ZnSe (Pmmn, no. 59) | PBEsol | cell volume per atom: 24.4 Å³/atom [expt.: ZnSe (F-43m): volume = 22.55 Å³/atom (diffraction)]
Au5Ag4In2 (Pbam, no. 55), neutral gold on the indium site (Au_In), supercell size: 44 atoms | r2SCAN+D3(BJ) | DOS within ~0.4 eV of EF: 0.270 states/eV per atom
Sr2Au2PAs (P-6m2), (11-20) surface, 11.0 Å film | r2SCAN+SOC | E_vac − E_VBM: 3.80 eV
MgHgZn2TeSe3 (P1) | vdW-DF2 (remark: doubtful: it includes the strain energy of another functional's geometry) | MgHgZn2Te4–MgHgZn2Se4 mixing energy (I-4 endmembers as reference): 8.545 meV atom⁻¹
La2Pd3AgP4 (P-4m2, no. 115), arsenic-on-phosphorus substitution (As_P) (site 3 of 3), As doping level: 12.5% | optB86b-vdW | DOS within ~0.4 eV of EF: 0.331 states/eV per atom
Ti5Mo3Al4N4 (P3m1, no. 156), cadmium-on-aluminum substitution (Cd_Al) (site 1 of 4), Cd doping level: 25% | r2SCAN | DOS within ~0.4 eV of EF: 0.572 states/eV per atom
Cs2PdH4 (I4/mmm, no. 139) | PBEsol+DMFT | largest lasting magnetic moment of any d shell in the paramagnetic regime: 0.000 Bohr magnetons | maximum equal-time d-shell moment: 0.656 Bohr magnetons
CrSnO2 (R-3m, no. 166), sulfur-on-oxygen substitution (S_O), on 1 of 14 sublattice sites | PBEsol | DOS within ~0.4 eV of EF: 0.243 states/eV per atom | near-EF spin polarization: 47.17 % | net magnetic moment of the simulation cell (spin only): 20.42 Bohr magnetons | highest spin moment of any atom: 2.540 Bohr magnetons